{"formula": "MgCd3HgS5", "sg": "R3m", "xc": "r²SCAN", "D_calc [g/cm^3]": 4.804, "average nearest-neighbor distance [Å]": 2.518, "a [Å]": 4.135, "c [Å]": 50.59, "average nearest-neighbor distance at the 4-coordinate S site [Å]": 2.532}
{"formula": "BeZnS2", "sg": "P-4m2", "xc": "HSE06", "calculated energy gap [eV]": 4.13}
{"formula": "Mg2NbAg3", "sg": "P4/mmm", "case": "keeping the Mg2NbPd3 lattice", "xc": "r²SCAN", "electronic DOS in a window of about ±0.2 eV centered on the Fermi energy [states/eV per atom]": 0.403, "direction-averaged ωp [eV]": 6.330, "Drude plasma frequency for light polarized in the basal plane [eV]": 7.244, "c-axis unscreened plasma energy [eV]": 3.907, "orientation-averaged ρλ product [10⁻¹⁶ Ω m²]": 10.34, "ρ0λ within the basal plane [10⁻¹⁶ Ω m²]": 7.939}
{"formula": "Rb4AuBr3", "sg": "Cmmm", "case": "keeping the Cs4AuBr3 lattice", "xc": "GAM", "remark": "without LO-TO splitting", "highest phonon wavenumber at q = 0 (without LO–TO splitting) [cm⁻¹]": 75}
{"formula": "YFe2Ge2", "sg": "I4/mmm", "xc": "PBEsol", "atomic volume [Å³ per atom]": 15.5}
{"formula": "GaAlTeS", "sg": "P3m1", "xc": "r2SCAN+rVV10", "remark": "doubtful", "effective mass of electrons [m_0]": 0.50}
{"formula": "Sb4S3SeTe2", "sg": "R3m", "xc": "rVV10", "lowest zone-centre optic mode frequency (negative when imaginary) [cm⁻¹]": 14.99}
{"formula": "Ba2CaPbSe4", "sg": "P2/m", "xc": "r²SCAN", "calculated Eg^dir [eV]": 2.612}
{"formula": "MgRuGa", "sg": "Cmcm", "xc": "PBEsol", "electronic DOS in a window of about ±0.2 eV centered on the Fermi energy [states/eV per atom]": 0.459, "Voigt–Reuss–Hill shear modulus [GPa]": 55.91, "Hill-averaged Young's modulus [GPa]": 135.2, "direction-averaged ωp [eV]": 3.747, "orientation-averaged ρλ product [10⁻¹⁶ Ω m²]": 16.42, "isotropic Poisson ratio (VRH)": 0.209}
{"formula": "RhPtNi2Ge2", "sg": "P4mm", "xc": "rSCAN", "calculated energy gap [eV]": 0.00}
{"formula": "PbCd2S3", "sg": "Imm2", "case": "+4.5% uniaxial strain along [001]", "xc": "LDA", "calculated Eg^dir [eV]": 1.835}
{"formula": "sodium ozonide", "sg": "P21", "case": "+1% uniaxial deformation along [001]", "xc": "vdW-DF-C09", "atomic volume [Å³ per atom]": 13.1, "expt.": "unstrained NaO3 (Imm2): volume 13.33 Å³/atom (diffraction)"}
{"formula": "GaAl2BP4", "sg": "P3m1", "case": "ε_biax = +0.5% in the (0001) plane", "xc": "r²SCAN", "atomic volume [Å³ per atom]": 18.4}
{"formula": "ScSF", "sg": "P4/nmm", "xc": "PBEsol", "atomic volume [Å³ per atom]": 13.4}
{"formula": "B2Al2NAs3", "sg": "C2", "xc": "PBEsol", "ΔHf [eV/atom]": -0.22}
{"formula": "SnSi5As8", "sg": "Pm", "xc": "LDA", "ΔHf [eV/atom]": 0.15}